DFT results

Crystal & Space group & System & Method & Remark & Result & expt. \\
\hline
Cs2MoF5 & P4/mmm & - & DFT (LDA) & not the ground state & formation energy from the elements -2.9 eV/atom & - \\
Ba-Mg-Zn-Ga compound BaMgZn$_{2}$Ga$_{2}$ & P$\bar{3}$m1 & - & PET-OMat-S (machine-learned potential) & - & second-order elastic constant C$_{44}$ 11.78 GPa; ν (Hill average) 0.325; longitudinal acoustic velocity (polycrystalline average) 3.449 km/s; transverse elastic wave velocity in the polycrystal 1.755 km/s; θ$_{D}$ from elastic constants 206.1 K & - \\
orthorhombic Ag2PbSiS2Se2 & Fmm2 & - & DFT (LDA) & - & hole effective mass (harmonic mean over directions) 0.578 mₑ & - \\
cristobalite-type PNO & I2$_{1}$2$_{1}$2$_{1}$ & -0.8% [100] uniaxial strain & r2SCAN+D4 & - & atomic volume 12 Å³ per atom & - \\
V-Ga compound V$_{5}$Ga & Cmmm & - & MS-B86bl & - & density of electronic states g(E) within roughly 0.2 eV on either side of the Fermi level 1.030 states/eV per atom & - \\
Ti-Rh-Zn compound TiRh$_{2}$Zn & P4/mmm & - & HSEsol & - & lowest optical-branch frequency at the BZ center (negative for an imaginary mode) 146.3 cm⁻¹ & - \\
Be2Hg2STe3 & Pmm2 & -2% biaxial strain in the (001) plane & DFT-PBEsol & - & atomic volume 25 Å³ per atom & - \\
HgZn$_{2}$CdSSe$_{3}$ & Cm & - & DFT-HSE06 & without LO-TO splitting & highest phonon wavenumber at q = 0 (without LO–TO splitting) 269 cm⁻¹ & - \\
silver silicide AgSi & Immm & - & HSEsol & - & computed band gap E$_{g}$ 0.0 eV & - \\
magnesium niobium selenide Mg$_{2}$Nb$_{2}$Se$_{7}$ & C2/m & - & r2SCAN+rVV10 & - & hole effective mass (harmonic mean over directions) 0.466 mₑ & - \\
anti-NiAs-type NbN & - & +0.5% (11$\bar{2}$0) biaxial strain & mBEEF & - & density of electronic states g(E) within roughly 0.2 eV on either side of the Fermi level 0.191 states/eV per atom; average v$_{F}$ 4.468 10⁵ m/s; strain energy 2.770 meV per atom; mean biaxial stress (tension positive) 3.412 GPa & - \\
zirconium scandium antimonide Zr$_{3}$ScSb$_{2}$ & P$\bar{4}$m2 & - & DFT-r2SCAN & - & atomic volume 23 Å³ per atom & - \\
Ba$_{2}$SiS$_{4}$ & P2$_{1}$/m & - & DFT-PBEsol & - & bulk modulus 33 GPa & - \\
gray antimony (Sb) & - & - & DFT (LDA) & - & atomic volume 30 Å³ per atom & volume = 30.20 Å³/atom (diffraction) \\
magnesium mercury zinc telluride MgHg$_{2}$Zn$_{5}$Te$_{8}$ & P3m1 & - & TASK & - & hole effective mass (harmonic mean over directions) 0.287 mₑ & - \\
manganese iron germanide MnFe$_{2}$Ge & Fm$\bar{3}$m & - & DFT-PBEsol & - & lowest optical-branch frequency at the BZ center (negative for an imaginary mode) 232.3 cm⁻¹ & - \\